First-principles data

## CFN [#107], pressure: 4 GPa
PET-OMat-S+D3(BJ) (machine-learned potential) results
volume: 13 Å³/atom

## Rb3K2AuSb2 [R-3m]
r2SCAN results
volume: 39 Å³/atom

## HfRh$_{5}$ [#65], +1% (001) biaxial strain
PBEsol results
volume: 15 Å³/atom

## Ta$_{2}$Se$_{3}$ [#11], +3% (001) biaxial strain
r2SCAN results
volume: 21 Å³/atom

## CsCaSbCl$_{6}$ [#149], -0.5% (0001) biaxial strain
LDA results
remark: doubtful: it relaxed to a cell whose proportions differ from the given one's by over 8%
volume: 31 Å³/atom

## ordered MnS$_{0.5}$Te$_{0.5}$ [#122]
r2SCAN+rVV10 results
remark: not the ground state
volume: 27 Å³/atom

## Zr$_{2}$PdSi$_{2}$ [#71], pressure: 6 GPa
r2SCAN results
volume: 16 Å³/atom

## C2N2Te3 [Pnma]
r2SCAN+D3(BJ) results
volume: 26 Å³/atom

## HgSe [#160]
PBEsol results
volume: 29 Å³/atom
expt.: HgSe (F-43m): volume 28.07 Å³/atom (diffraction)

## Ti3Pt3GeSi2 [Imm2]
r2SCAN results
volume: 17 Å³/atom

## V$_{2}$PdCu [#123]
r2SCAN results
volume: 13 Å³/atom

## Ta$_{5}$Al$_{6}$ [#65]
r2SCAN results
volume: 16 Å³/atom

## Sc$_{2}$InTe [#166]
MACE-MPA-0 (machine-learned potential) results
volume: 25 Å³/atom

## CsLi$_{2}$AsO$_{4}$ [#121]
HSE06 results
volume: 15 Å³/atom

## Ru$_{8}$Si [#139]
r2SCAN results
volume: 13 Å³/atom

## W$_{5}$SiN$_{6}$ [#156]
HSE06 results
volume: 11 Å³/atom